Calculated properties

| compound | space group | system | theory | remark | result | measured |
|---|---|---|---|---|---|---|
| hexagonal TaNbVN3 | P-6, hexagonal | - | PET-MAD-S 1.6 (machine-learned potential) | - | shear modulus (VRH average) 158.0 GPa; VRH Young's modulus 394.8 GPa; elastic stiffness constant C11 463.0 GPa; elastic stiffness constant C12 206.9 GPa; elastic stiffness constant C13 110.5 GPa; elastic stiffness constant C33 581.8 GPa | - |
| PdAuSn8 | C222 | - | DFT (PBE) | - | atomic volume 25.6 Å^3/atom | - |
| monoclinic IrPtNi2Si4 | Pm, monoclinic | biaxial ε∥ = -1.2%, (100) plane | MACE-MPA-0 (machine-learned potential) | - | atomic volume 13.4 Å^3/atom | - |
| monoclinic Ge2SiC | Cm, monoclinic | - | TPSS | doubtful: it includes the strain energy of another functional's geometry | heat of formation 0.33 eV atom⁻¹ | - |
| perovskite NaSbO3 | Pnma | started as Pnma | MACE-MPA-0 (machine-learned potential) | - | atomic volume 11.7 Å^3/atom | volume 11.21 Å³/atom (diffraction) |
| monoclinic RuNiSi2 | P21, monoclinic | biaxial ε∥ = -2%, (001) plane | DFT (PBEsol) | - | cell parameter a 4.468 angstrom; b-axis length 4.510 angstrom; cell parameter along the c axis 4.650 angstrom; ρ 7.653 g/cm³; average nearest-neighbor distance 2.352 angstrom; shortest Ni–neighbor distance in the first coordination shell 2.370 angstrom | - |
| rhombohedral Li4NbZn3O8 | R-3m, rhombohedral | - | SevenNet-l3i5 (machine-learned potential) | - | min. optical phonon freq. at Γ (imag. as negative) -39.34 cm^-1 | - |
| monoclinic WGe2SiO8 | C2/m, monoclinic | - | SevenNet-0+D3(BJ) (machine-learned potential) | without LO-TO splitting | highest optical phonon frequency at Γ 815 cm^-1 | - |